Calculated properties

## NbSSe (#187), 5% unlike-species pairs, P$\bar{6}$m2 ordering
GFN1-xTB (tight binding) results
V/N: 16.5 A^3/atom

## rhombohedral LiNbO$_3$ (#161), (0001) in-plane biaxial strain of -1.5%
PBE results
V/N: 10.6 A^3/atom
lab value: unstrained LiNbO3 (R3c): volume 10.61 Å³/atom (293 K, diffraction)

## CaCu5-type LaCo$_5$, ε_[1$\bar{1}$00] = -0.5%, uniaxial
PET-OMat-S (machine-learned potential) results
V/N: 14.5 A^3/atom
lab value: unstrained LaCo5 (P6/mmm): volume 14.96 Å³/atom (diffraction)

## K$_5$CuSe$_3$ (#189), (0001) in-plane biaxial strain of -1.5%
PET-OMat-S (machine-learned potential) results
V/N: 35.4 A^3/atom

## rock-salt BeO
PBEsol results
V/N: 5.9 A^3/atom
lab value: BeO (P63mc): volume 6.90 Å³/atom (diffraction)

## TiNbGe$_2$ (#65), 10 GPa
r2SCAN results
V/N: 15.4 A^3/atom

## Bi2TiAlO6 (R3)
PET-OMat-S (machine-learned potential) results
V/N: 12.2 A^3/atom

## YSc$_2$Al$_3$N$_6$ (#156)
PBEsol results
V/N: 10.3 A^3/atom

## CuZnSSe (#156), (10$\bar{1}$0) in-plane biaxial strain of +2%
PBE results
V/N: 20.9 A^3/atom

## Na (Im-3m)
PET-OMat-S (machine-learned potential) results
V/N: 36.9 A^3/atom
lab value: volume 39.49 Å³/atom (293 K, diffraction)

## TaNbSb2 (Imm2)
PET-MAD-S 1.6+D3(BJ) (machine-learned potential) results
V/N: 21.0 A^3/atom

## ordered GaP$_{0.2}$As$_{0.8}$ (#160)
PET-MAD-S 1.6 (machine-learned potential) results
V/N: 22.3 A^3/atom

## Ca$_3$PCl$_3$ perovskite
PBE+D3 results
V/N: 25.9 A^3/atom
lab value: volume 26.22 Å³/atom (diffraction)

## Cu$_3$Zn$_2$ (#166)
PET-OMAD-S (machine-learned potential) results
V/N: 12.2 A^3/atom

## ordered AlTe$_{0.5}$Se$_{0.25}$S$_{0.25}$ (#6), (100) in-plane biaxial strain of -0.5%
PET-OMat-S (machine-learned potential) results
V/N: 29.0 A^3/atom

## CdMnTe2 (P-3m1)
LDA results
V/N: 24.9 A^3/atom

## Hg$_5$ZnS$_5$Se (#3)
PET-OMAD-S (machine-learned potential) results
V/N: 24.7 A^3/atom

## OsGe (#198), (111) in-plane biaxial strain of -0.8%
PBEsol results
V/N: 14.4 A^3/atom

## MgCdZnO$_3$ (#156), ε_[1$\bar{1}$00] = +1.5%, uniaxial
PBE results
V/N: 11.1 A^3/atom

## SnWO$_5$ (#107), 20 GPa
r2SCAN+SOC results
V/N: 15.0 A^3/atom

## wittichenite Cu$_3$BiS$_3$, (100) in-plane biaxial strain of -2.4%
PBE results
V/N: 19.3 A^3/atom
lab value: unstrained Cu3BiS3 (P212121): volume 19.26 Å³/atom (diffraction)

## TaSiGe$_2$ (#160)
PBEsol results
V/N: 22.6 A^3/atom

## 2H-WSe$_2$, ε_[11$\bar{2}$0] = +3%, uniaxial
GFN1-xTB (tight binding) results
V/N: 19.3 A^3/atom
lab value: unstrained WSe2 (P63/mmc): volume 20.26 Å³/atom (diffraction)

## alpha-CsCrCl$_3$ (#194), ISPIN = 1
PBE results
V/N: 27.0 A^3/atom
lab value: CsCrCl3 (P63mc): volume 28.38 Å³/atom (diffraction)

## ordered SnS$_{0.5}$Se$_{0.5}$ (#25)
PET-OMat-S (machine-learned potential) results
V/N: 26.8 A^3/atom

## tetragonal AgGaS$_2$, (001) in-plane biaxial strain of -1%
PBE results
V/N: 22.0 A^3/atom
lab value: unstrained AgGaS2 (I-42d): volume 21.15 Å³/atom (diffraction)

## CoAl$_2$ (#164)
PBE results
V/N: 13.7 A^3/atom

## 2H-AuAlO$_2$ (#194), (0001) in-plane biaxial strain of -0.5%
SevenNet-0 (machine-learned potential) results
V/N: 11.4 A^3/atom

## RuWO$_5$ (#38), (010) in-plane biaxial strain of +1.5%
CHGNet 0.3.0 (machine-learned potential) results
V/N: 13.7 A^3/atom

## Sr$_3$Fe$_2$O$_5$Br$_2$ (#139), (001) in-plane biaxial strain of +1.5%
PBE+D3(BJ) results
remark: not the ground state
V/N: 16.5 A^3/atom
lab value: unstrained Sr3Fe2O5Br2 (I4/mmm): volume 16.56 Å³/atom (diffraction)

## Pt$_2$Si$_3$ (#194)
PET-MAD-S 1.6 (machine-learned potential) results
V/N: 15.9 A^3/atom

## Ba$_2$SrTi$_3$O$_9$ (#65), ε_[001] = -0.75%, uniaxial
rigid-ion Morse (force field) results
V/N: 12.5 A^3/atom